Calculated properties

We ran PET-OMat-S (machine-learned potential) on ThCr2Si2-type BaCo2As2 in I4/mmm and found that its V/N is 20 Å³ per atom.

When CuCrO<sub>2</sub> (cuprous chromite) in C2/m, monoclinic (+1% biaxial strain in the (001) plane) is calculated with PW91, the max. atomic spin moment m<sub>s</sub> is 2.713 μB. Experiment gives CuCrO2 (R-3m) an ordered moment of 2.8 μB (for Cr, give or take 0.2, the largest moment of an elliptical helix, at 5 K, by neutron diffraction, on a single crystal).

When h-boron nitride in P6<sub>3</sub>/mmc, hexagonal is calculated with HSEsol, the theoretical VBM–CBM gap is 4.8 eV. Experimentally, it has a band gap of 5.9 eV (hexagonal).

We ran GFN1-xTB (tight binding) on Mo2S3Se in P2/m (remark: doubtful: it relaxed to a cell whose proportions differ from the given one's by over 8%) and found that its V/N is 18 Å³ per atom.

When ZnO (zinc oxide) in F-43m, cubic (+5.4% shear strain between [001] and [110]) is calculated with MACE-MPA-0 (machine-learned potential), the strain-induced change in total energy is 7.425 meV per atom and the shearing stress (τ) is 3.572 GPa.

When ordered AlP<sub>0.5</sub>As<sub>0.5</sub> in R3m, rhombohedral is calculated with MACE-MPA-0 (machine-learned potential) (remark: without LO-TO splitting), the highest Γ-point phonon frequency is 396 cm⁻¹.

We ran PBE0@PBE on F2 Na1 Tl1 in R-3m, rhombohedral (on the lattice of KNaF2) and found that its theoretical VBM–CBM gap is 4.0 eV.

We ran PW91 on LaYO<sub>3</sub> (lanthanum yttrium oxide) in P3m1, trigonal and found that its theoretical VBM–CBM gap is 4.0 eV.